DFT results

## (1 1 1)-oriented Bi3La surface [Pm-3m, No. 221], 8.7 Å film
LDA (VWN) results
DOS within ~0.2 eV of EF: 0.566 states/eV per atom

## Cd3HgSeTe3 [R3m, No. 160]
HSE03 results
theoretical band gap: 0.93 eV

## ordered Mg0.75Zn0.25O [R-3m, No. 166], N substitutional on O (next to 3 Mg and 3 Zn), 1 in 16
mBJ results
theoretical largest energy gap near the Fermi level: 3.734 eV
theoretical HOMO-LUMO gap: 0.000 eV

## CoCu2, (001) film, about 11 Å thick
BLYP results
magnetization M: 0.50 μB per atom

## GeO7ScSiY [P1, No. 1]
PBE results
cell volume per atom: 13.0 Å^3/atom

## MoSi6W2 [C2/m, No. 12], neutral missing Si atom (next to 5 Si and 5 W), 27-atom cell
vdW-DF-cx results
DOS within ~0.4 eV of EF: 0.354 states/eV per atom

## (1 0 0)-oriented Al3Cu2Ir surface [Cmmm, No. 65], 6.3 Å film
PBE results
workfunction: 4.78 eV

## Ga2InN6Sc3 [P3m1, No. 156], S substitutional on N (site 5 of 6), 1 in 24
r2SCAN results
theoretical largest energy gap near the Fermi level: 1.466 eV
theoretical HOMO-LUMO gap: 0.000 eV

## (11-20)-oriented Al2InP3 surface [P3m1, No. 156], 4.0 Å film
PBE+D3 results
EA: 3.89 eV

## BaSrZrSnO6 [F-43m]
rigid-ion Morse (force field) results
incompressibility: 166 GPa

## HfMoReSe8W [Pmm2, No. 25]
PBE results
remark: doubtful: it includes the strain energy of another functional's geometry
alloy formation enthalpy from the Pmm2 parent compounds WMo2ReSe8 and WHf2ReSe8: 42.52 meV per atom

## CdHg3Mg2Te6 [C2, No. 5]
HSE06@PBE results
theoretical band gap: 1.05 eV

## (1 1 0)-oriented B1 HNa surface, 11.9 Å film
HSE06 results
valence band maximum below the vacuum level: 4.81 eV

## GeSiTi [C2/c, No. 15]
PBEsol results
cell volume per atom: 14.6 Å^3/atom

## (11-20)-oriented RhRu surface [P-6m2, No. 187], 4.0 Å film
PBEsol results
γ_surf: 3.25 J m⁻²

## (11-20)-oriented C4Si3V surface [P3m1, No. 156], 7.8 Å film
PBE results
γ_surf: 2.35 J m⁻²

## Pt3NiSi4 [Cm]
r2SCAN results
cell volume per atom: 14.3 Å^3/atom

## zinc-blende CdTe
LDA results
cell volume per atom: 33.1 Å^3/atom
measured: volume 34.01 Å³/atom (diffraction)

## NbO8Ti2Zr [C222, No. 21]
PBE results
formation energy: -3.02 eV per atom

## (0 1 0)-oriented NiPdSi2 surface [Pmn2_1, No. 31], 10.7 Å film
PBEsol results
workfunction: 4.81 eV

## (0 1 0)-oriented Ge2PtTi surface [Pmc2_1, No. 26], 6.5 Å film
PBE results
average nearest-neighbor distance: 2.528 angstrom
geometric slab thickness excluding atomic radii: 4.785 angstrom
minimum nearest-neighbour distance: 2.459 angstrom

## ordered MoS1.5Se0.5 [P3m1, No. 156]
HSE06 results
theoretical largest energy gap near the Fermi level: 1.237 eV
theoretical HOMO-LUMO gap: 1.237 eV
measured: MoS1.5Se0.5 (alloy, P63/mmc): optical gap 1.79 eV (1 layer, photoluminescence)

## (0 1 0)-oriented MoN2Ti3 surface [Imm2, No. 44], 8.4 Å film
PBE results
γ_surf: 1.87 J m⁻²

## In3GaSe4 [Pm], sheet, 2 layers
HSE03 results
theoretical band gap: 1.59 eV